Calculated properties

When Li4BaP2 in R-3m is calculated with DFT-PBEsol (remark: without LO-TO splitting), the highest phonon wavenumber at q = 0 (without LO–TO splitting) is 436 1/cm.

We ran PET-OMat-S (machine-learned potential) on Ni7Al in I4/mmm, tetragonal (ε_biax = -0.75% in the (100) plane) (remark: without LO-TO splitting) and found that its highest phonon wavenumber at q = 0 (without LO–TO splitting) is 336 1/cm.

In the lab, unstrained La2O3 (P-3m1) shows a highest zone-centre phonon of 408 cm⁻¹ (single crystal, Raman spectroscopy). When hexagonal La2O3 ([0001]–[11-20] shear strain: +1.2%) is calculated with DFT-r2SCAN (remark: without LO-TO splitting), the highest phonon wavenumber at q = 0 (without LO–TO splitting) is 443 1/cm.

When BaZnSi in P6_3/mmc, hexagonal is calculated with DFT-PBEsol (remark: without LO-TO splitting), the highest phonon wavenumber at q = 0 (without LO–TO splitting) is 259 1/cm.

When InAl3N2As2 in P3m1, trigonal ([1-100]–[11-20] shear strain: +3.6%) is calculated with DFT-r2SCAN (remark: without LO-TO splitting), the highest phonon wavenumber at q = 0 (without LO–TO splitting) is 690 1/cm.

When NiAl5 in C2/m is calculated with MACE-MPA-0 (machine-learned potential) (remark: without LO-TO splitting), the highest phonon wavenumber at q = 0 (without LO–TO splitting) is 340 1/cm.

We ran DFT-r2SCAN on Tl3VO4 in Imm2, orthorhombic (remark: without LO-TO splitting) and found that its highest phonon wavenumber at q = 0 (without LO–TO splitting) is 833 1/cm.

When AgCuF6 in R-3 (+2.4% biaxial strain in the (11-20) plane) is calculated with SevenNet-0 (machine-learned potential) (remark: without LO-TO splitting), the highest phonon wavenumber at q = 0 (without LO–TO splitting) is 412 1/cm.

When PbAs2S4 in R-3m is calculated with r2SCAN+rVV10 (remark: without LO-TO splitting), the highest phonon wavenumber at q = 0 (without LO–TO splitting) is 307 1/cm.

We ran DFT-r2SCAN on CuGa3P2Te2 in P-4m2, tetragonal (remark: without LO-TO splitting) and found that its highest phonon wavenumber at q = 0 (without LO–TO splitting) is 348 1/cm.

We ran DFT-r2SCAN on KInO2 in P63/mmc (+2% biaxial strain in the (11-20) plane) (remark: without LO-TO splitting) and found that its highest phonon wavenumber at q = 0 (without LO–TO splitting) is 505 1/cm.

We ran DFT-r2SCAN on LiNb3O8 in C2/c, monoclinic (remark: without LO-TO splitting) and found that its highest phonon wavenumber at q = 0 (without LO–TO splitting) is 891 1/cm.

We ran DFT-HSE06 on Mg2Pd2Sn in Immm, orthorhombic (remark: without LO-TO splitting) and found that its highest phonon wavenumber at q = 0 (without LO–TO splitting) is 290 1/cm.

We ran DFT-PBEsol on Al6WO12 in R-3, rhombohedral (remark: without LO-TO splitting) and found that its highest phonon wavenumber at q = 0 (without LO–TO splitting) is 879 1/cm.

We ran DFT-r2SCAN on MnFe2 in Cmcm, orthorhombic (remark: without LO-TO splitting) and found that its highest phonon wavenumber at q = 0 (without LO–TO splitting) is 319 1/cm.

We ran DFT-PBEsol on Be2HgZnTe4 in P3m1 (remark: without LO-TO splitting) and found that its highest phonon wavenumber at q = 0 (without LO–TO splitting) is 481 1/cm.

We ran DFT-PBEsol on Zr2PdSi2 in Immm, orthorhombic (remark: without LO-TO splitting) and found that its highest phonon wavenumber at q = 0 (without LO–TO splitting) is 444 1/cm.

When LiGaSSe in I2_12_12_1, orthorhombic (-3% biaxial (010) strain at constant perpendicular cell length) is calculated with DFT-r2SCAN (remark: without LO-TO splitting), the highest phonon wavenumber at q = 0 (without LO–TO splitting) is 420 1/cm.

We ran rVV10 on PbSnS2 in Amm2, orthorhombic (remark: without LO-TO splitting) and found that its highest phonon wavenumber at q = 0 (without LO–TO splitting) is 239 1/cm.

When InAl3BAs5 in R3m, rhombohedral is calculated with GFN1-xTB (tight binding) (remark: without LO-TO splitting), the highest phonon wavenumber at q = 0 (without LO–TO splitting) is 603 1/cm.

When YVO4 (I41/a) is measured, the highest zone-centre phonon is 829 cm⁻¹ (Raman). When scheelite-type YVO4 in I4_1/a, tetragonal is calculated with AM05 (remark: without LO-TO splitting), the highest phonon wavenumber at q = 0 (without LO–TO splitting) is 831 1/cm.

When Ti6PdSn in Pm-3, cubic is calculated with PET-MAD-S 1.6 (machine-learned potential) (remark: without LO-TO splitting), the highest phonon wavenumber at q = 0 (without LO–TO splitting) is 275 1/cm.

When Cd2Sn2AsSb3 in C2 (-1.5% uniaxial strain along [100]) is calculated with GAM (remark: without LO-TO splitting), the highest phonon wavenumber at q = 0 (without LO–TO splitting) is 184 1/cm.

We ran DFT-PBEsol on Ti2ZnN in P6_3/mmc, hexagonal (remark: without LO-TO splitting) and found that its highest phonon wavenumber at q = 0 (without LO–TO splitting) is 633 1/cm.